compound, space group, case, method, remark, result, experiment
SrCaZrTiO6, P-42c, +1% uniaxial strain along [001], r2SCAN+D3(BJ)-ATM, -, cell volume per atom 12.5 A^3/atom, -
SbTaO4, "Cmmm, no. 65", -, r2SCAN, -, calculated lowest direct band-gap energy E_dir 1.099 eV, "SbTaO4 (Pna21): band gap = 3.7 eV (powder, diffuse reflectance)"
Ni6GeSi5, "Pmm2, no. 25", -1.2% biaxial strain parallel to (001), PBEsol, -, a 2.986 Å; b 3.226 Å; c 14.19 Å; ρ 6.867 g/cm3; mean nearest-neighbour (NN) spacing 2.337 Å; shortest Si–X distance (X in the first shell) 2.323 Å, -
gallium arsenide (GaAs), -, -1.2% biaxial strain parallel to (110), GW (G₀W₀@PBE), -, calculated E_gap 1.03 eV, "unstrained GaAs (zincblende, F-43m): band gap = 1.42 eV (298 K)"
α-Si3N4, P31c, "+1% biaxial strain in the (0001) plane, other dimensions held", GFN1-xTB (tight binding), doubtful, hole effective mass (harmonic mean over directions) 2.529 m_e, -
ReMo3S8 (rhenium molybdenum sulfide), "Imm2, no. 44", -, r2SCAN+rVV10, -, calculated E_gap 0.00 eV, -
HfZr2N3 (hafnium zirconium nitride), "P2/m, no. 10", +0.75% biaxial strain parallel to (001), SevenNet-0 (machine-learned potential), -, cell volume per atom 12.2 A^3/atom, -
KBe2BO3F2, R-3c, -1.2% uniaxial strain along [0001], LDA, -, calculated E_gap 5.97 eV, unstrained KBe2BO3F2 (R32): optical gap = 8.43 eV (UV absorption edge)
NaCrMn3O8 (sodium chromium manganese oxide), "P-1, no. 2", -, PBE, doubtful: the gap is so narrow that the bands may be inverted, electron effective mass m* 2.18 m_e, -
Cd2ZnO3, Immm, -, PBE, -, ρ 7.462 g/cm3; mean nearest-neighbour (NN) spacing 2.252 Å; a 3.244 Å; b 4.704 Å; c 9.863 Å; average of the 6 shortest interatomic distances from the Cd site 2.368 Å, -
W2S3Se, "Pmm2, no. 25", uniaxial strain ε = +1% along [001], PBE+D3(BJ), -, E_strained − E_unstrained 1.245 meV atom⁻¹; longitudinal stress in uniaxial tension (+) or compression (−) 2.192 GPa, -
CFTSe (Cu2FeSnSe4), "I-42m, no. 121", "uniaxial [110] strain of -1.5%, laterally clamped", PBEsol, -, magnetic moment per atom 0.45 μB per atom, -